ZnCd2Cl6, 2D sheet, in-plane εxx = εyy = +1.2% / SevenNet-0 (machine-learned potential) (remark: without LO-TO splitting) / highest zone-center phonon: 203 cm-1
Mg2PBr (R3m) / GLLB-SC (remark: doubtful) / hole mass (harmonic mean over directions): 0.581 m_e
TiZr2SiO8 (Cmm2) / rigid-ion Morse (force field) / shear modulus (Hill average): 131.2 GPa / Young's modulus (Hill average): 336.1 GPa / Poisson's ratio (Hill average): 0.281 / longitudinal speed of sound in a polycrystal: 9.439 km/s / transverse speed of sound in a polycrystal: 5.208 km/s / elastic Debye temperature: 775.6 K
Ni2AsBr (P-4m2) / DFT-PBEsol / lowest optical phonon at the zone centre (negative if imaginary): 93.07 cm⁻¹
ZrOSe (F-43m) / WC / volume: 17.4 Å³/atom
cadmoselite (CdSe), +2.4% equibiaxial strain in (0001), other strain components zero / DFT-PBE / lowest optical phonon at the zone centre (negative if imaginary): 38.51 cm⁻¹
tetradymite-type Sb2SeTe2 / SevenNet-0+D3(BJ) (machine-learned potential) / volume: 29.8 Å³/atom [lab value: volume = 30.32 Å³/atom (302 K, diffraction)]
AuP2SbSe6 (C2), in the unit cell of AgP2SbSe6 / r²SCAN+D3(BJ) / electron effective mass: 0.80 m_e